Crystal  Symmetry  Case  Functional  Remark  Result  lab value
BaCu3Se3  Cmcm  -  r2SCAN  -  formation energy -0.78 eV/atom  -
Na3SmBr6  R-3  -  r2SCAN+rVV10  -  formation energy -1.92 eV/atom  -
MoAlB MAB phase  -  -  PBE  -  volume 11.7 Å³/atom  volume 11.61 Å³/atom (diffraction)
ilmenite-type LiTaO3  R-3, #148  -  r2SCAN  -  formation energy -2.90 eV/atom  LiTaO3 (rhombohedral, R3c): formation enthalpy -1416 kJ/mol (powder, 298 K, oxide melt solution calorimetry with thermochemical cycle)
BaAlGeH  P3m1, #156  -  r2SCAN  -  volume 21.5 Å³/atom  volume 21.32 Å³/atom (300 K, diffraction)
ordered GaSb0.5P0.5  I-42d, #122  gap: HSE06, wavelength: 589, thickness: 500  r2SCAN+rVV10 with independent particles and HSE06's gap, where absorption reaches 1 per μm  by direct transitions alone, 0.22 eV above the indirect gap  photon energy at which absorption reaches 1 per μm 1.84 eV  -
MgO: MgO with 2 B and 1 C added, and 1 Mg removed, in charge state −2, structure ec469c  -  -  Ours   (PBEsol)  -  energy from the start -2.29 eV  -
SrScGe  I4/mmm, #139  -  PBE, with faces that PET-OMat relaxed and DFT didn't  -  formation energy of a 5 nm particle, from slabs that a learned potential alone relaxed -0.476 eV per atom  -
SiO2 with the FER framework at 220 K and a pressure of 3 bar  -  single-component Kr  VASP (PBE-TS)  -  barrier through the crystal 4.77 RT; log10 of the Henry constant in mmol/(g bar) 3.49  -
10^18.75 cm⁻³ Be-doped BAs from growth at 900 °C and anion share 0.5  -  -  VASP (PBEsol with hybrid band edges)  -  log10 of the holes per cm³ 18.75; log10 of the solubility per cm³ 19.22; supersaturation -0.222 eV  -
face-centered cubic Rh  -  (100) surface plane  PBE  -  surface energy 2.41 J/m2  -
10^15.2 cm⁻³ Mg-doped GaN from growth at 800 °C and anion share 1  -  -  HSE (33% exact exchange)  -  acceptor level 0.461 eV  -
chalcostibite CuSbS2  Pnma, #62  (011) surface plane  PBE  -  surface energy 0.23 J/m2  -
WSe2–35% WS2 solid solution with 10^19 cm⁻³ Ta doping, grown at 900 °C (anion share 0.6)  -  -  VASP (PBEsol with hybrid band edges)  in holes, at the solubility limit  log10 of the doping limit per cm³ 20.58  -
BaScSn  P4/nmm, #129  -  r2SCAN  -  calculated band gap 0.00 eV  -
CuAlGeSe4  I-4, #82  -  r2SCAN+rVV10  -  formation energy -0.54 eV/atom  -
10^19.3 cm⁻³ Be-doped BP from growth at 1100 °C and anion share 0.7  -  -  VASP (PBEsol with hybrid band edges)  -  log10 of the holes per cm³ 19.30; log10 of the compensating charge per cm³ 16.2; supersaturation 0.360 eV  -
MgPt2  Pnma, #62  -  r2SCAN  -  volume 15.4 Å³/atom  -
Ge: germanium with 2 O and 1 Si added, structure 3b9005  -  -  Ours   (PBEsol)  -  energy from the start -1.92 eV  -
CoNiSi  Pnma, #62  -  r2SCAN  -  largest atomic moment 0.56 μB; magnetisation 0.23 T; size of the spin polarisation at Fermi level 37 %; lead of parallel spins over the best other order 7 meV per magnetic atom  -
LaIr4B4  P42/n, #86  -  PBEsol  -  net magnetic moment 0.00 μB/atom  -
Pd3As  I-4, #82  -  r2SCAN  -  formation energy -0.37 eV/atom  -
KNa(N3)2  C2/m  -  r2SCAN+rVV10  -  formation energy -0.17 eV/atom  -
SrCaPdO3  Imm2  -  r2SCAN+rVV10  -  formation energy -2.35 eV/atom  -
KLaCu2Sb2  P-3m1, #164  (0001) surface plane  r2SCAN  -  work function 1.05 eV  -
CaHPO4  P21, #4  -  PBEsol  -  volume 10.7 Å³/atom  CaHPO4 (P1): volume 11.05 Å³/atom (diffraction)
NaBaHTe  P-6m2, #187  (10-12) surface plane  r2SCAN+rVV10  -  surface energy 0.56 J/m2  -
FeNiSi  Pnma, #62  -  r2SCAN  -  volume 11.4 Å³/atom  -
MgAu2Ga  P63/mmc, #194  (10-11) surface plane, alternative termination  r2SCAN  -  surface energy 0.98 J/m2  -
CsPt4P3  P4/mmm, #123  -  r2SCAN+rVV10  -  volume 20.1 Å³/atom  -
SrGaSiH  P3m1, #156  -  r2SCAN  -  formation energy -0.51 eV/atom  -
HoInCl6  F222, #22  -  r2SCAN+rVV10  -  density 3.64 g/cm³; energy above competing phases 13 meV/atom  -